Simulation summary

Ge [C2/m] by PET-OMat-S (machine-learned potential) → volume 25.0 Å3/atom; vs observed: Ge (Fd-3m): volume = 22.63 Å³/atom (298 K, diffraction)
ordered WS₁.₅Se₀.₅ [R3m], R3m-type order, 5% pairs of dissimilar atoms by HSE06+D3(BJ) → calculated bandgap 1.33 eV
wurtzite Si₀.₅Ge₀.₅ by MACE-MPA-0 (machine-learned potential) → lowest zone-center optical phonon frequency (negative if imaginary) 91.36 cm^-1
Ca₂MnSbO₆ [C2/m] by AK13 (remark: not the ground state) → magnetic moment 0.40 μ_B/atom
Sr₅Cu intermetallic [P4/mmm] by LDA → formation energy from the elements 0.04 eV per atom
HfPdMn intermetallic [I4mm] by TM → magnetic moment 0.00 μ_B/atom
magnesium molybdenum indium oxide (Mg₂MoInO₆) [R3] by PBEsol → volume 11.1 Å3/atom
URuIn₅ intermetallic [P4/mmm] by MACE-MPA-0 (machine-learned potential) (remark: not the ground state) → c44 56.91 GPa, Poisson's ratio (Voigt–Reuss–Hill average) 0.269, polycrystalline P-wave velocity 3.966 km/s, vt (polycrystal) 2.230 km/s, Debye temperature ΘD from the average sound velocity 258.6 K
Bi₂Ge₃O₉ [P6₃/m], -3.6% equibiaxial strain in (11-20) by r2SCAN+D3(BJ) → calculated bandgap 3.61 eV
Sr₂SI₂ [R-3m] by PBEsol+D3(BJ) → calculated bandgap 2.59 eV
potassium lead arsenide (K₂PbAs₂) [Ibam] by PET-MAD-S 1.6 (machine-learned potential) → volume 35.8 Å3/atom
KGaPbS4 [I-4] by PBEsol+D3(BJ) → volume 26.9 Å3/atom